First-principles data

PtZrTiS₆, freestanding sheet, in-plane εxx = εyy = +1.5% / PBE+SOC / mean electron mass 1.00 electron masses
Hf₂Zr₂Se₅Te₃ (Pm, monoclinic), (100) biaxial strain, ε = +1.2% / LDA / density of states within about 0.4 eV of the Fermi level 0.217 states/eV per atom
c-BP, (001) biaxial strain, ε = +2.25% / PBEsol / energy relative to the unstrained cell 13.41 meV/atom / mean in-plane stress, positive in tension 7.813 GPa
NbWS₂Se₂ (P6̄m2, hexagonal), uniaxially strained by +3% along [0001] / GFN1-xTB (tight binding) / calculated band gap 0.00 eV
Hf2N2O (C2/c), -3% biaxial strain in the (001) plane / rSCAN (remark: doubtful) / hole mass (harmonic mean over directions) 0.733 m_e
PtCdPb (P4̄2m, tetragonal) / SevenNet-l3i5 (machine-learned potential) / bulk modulus 65 GPa
TaMoS₄, freestanding sheet, +0.5% in-plane uniaxial strain perpendicular to the shortest lattice vector / PBE / density of states within about 0.2 eV of the Fermi level 0.441 states/eV per atom / energy relative to the unstrained cell 0.246 meV/atom / uniaxial stress, positive in tension 0.571 N/m
Zn₂STe (R3m, rhombohedral) / PBE+D3 / volume 24.1 Å³ per atom
KZnP (P63/mmc), +2% biaxial strain in the (0001) plane / PBE / mean in-plane stress, positive in tension 2.546 GPa
K₂TiAs₂ (Ibam, orthorhombic) / r2SCAN / volume 31.4 Å³ per atom
BiScAl₂O₆ (R3, rhombohedral) / HSEsol / calculated smallest direct gap 4.128 eV
WMoS₄ (P6̄m2, hexagonal) / PBE / calculated band gap 0.93 eV [experiment: WMoS4 (alloy, P63/mmc): band gap = 1.4 eV (photoluminescence at ambient conditions)]
TiGeO₄ (P4̄2₁m, tetragonal) / r2SCAN / calculated band gap 1.92 eV
Gd2V2Cr2P5 (Ibam) / PBE+U / net moment 0.96 μB per atom
Mn2SeTe (C222) / PBE / net moment 0.00 μB per atom
sphalerite (ZnS), uniaxially strained by +0.5% along [110] / PBE+D3(BJ) / volume 19.5 Å³ per atom [experiment: unstrained ZnS (F-43m): volume = 19.09 Å³/atom (diffraction)]
Mg4AsCl5 (P-62m) / SevenNet-l3i5 (machine-learned potential) / lowest optical phonon at the zone centre (negative if imaginary) 66.00 cm⁻¹
V₂HfSi (Fm3̄m, cubic) / PBEsol (remark: doubtful) / volume 14.4 Å³ per atom
InGa2N3 (P3m1), -2% biaxial strain in the (0001) plane / GFN1-xTB (tight binding) / energy relative to the unstrained cell 6.607 meV/atom / mean in-plane stress, positive in tension -3.825 GPa
YInN₂ (R3̄m, rhombohedral) / PBE / volume 13.9 Å³ per atom
Ba2ZrTiO6 (Pmm2) / PBE (remark: doubtful) / hole mass (harmonic mean over directions) 1.375 m_e
Cu2Te (Fm-3m) / PBE (remark: doubtful) / density of states within about 0.2 eV of the Fermi level 0.047 states/eV per atom
LuNaSSe (I4₁md, tetragonal) / r2SCAN / mean electron mass 0.37 electron masses
Sr₂Ca₂Mn₉O₁₇ (C2, monoclinic) / r2SCAN / calculated gap between filled and empty bands at the mesh's k-points, which can be wider than the band gap (0 if under 0.1 eV) 0.00 eV
NbC (P-6m2) / SCAN / density of states within about 0.2 eV of the Fermi level 0.763 states/eV per atom / mean Fermi velocity 3.869 10⁵ m/s
Cs₂NaNiF₆ (Fm3̄m, cubic) / r2SCAN / net moment 0.10 μB per atom
HfTiO₄ (I4̄m2, tetragonal), (001) biaxial strain, ε = -2.4% / PBEsol / strain normal to the (001) plane 3.494 %
LuInGa₂O₆ (Cm, monoclinic) / HSE06 / calculated smallest direct gap 3.494 eV
IrNiSi2 (Pmn21), +1.5% shear strain between [100] and [001] / r2SCAN / density of states within about 0.2 eV of the Fermi level 0.156 states/eV per atom / energy relative to the unstrained cell 1.153 meV/atom / shear stress 1.850 GPa
Co2PdNi3 (P3m1), -3% biaxial strain in the (0001) plane / PBEsol / volume 10.8 Å³ per atom
InVSe4 (P21/c), +0.5% uniaxial strain along [010] / PBEsol / net moment 0.24 μB per atom
Co3Pd2Ni2 (R3m), +1.6% biaxial strain in the (0001) plane / LDA / density of states within about 0.2 eV of the Fermi level 1.424 states/eV per atom / spin polarisation near the Fermi level -73.95 % / largest spin moment on one atom 1.765 μB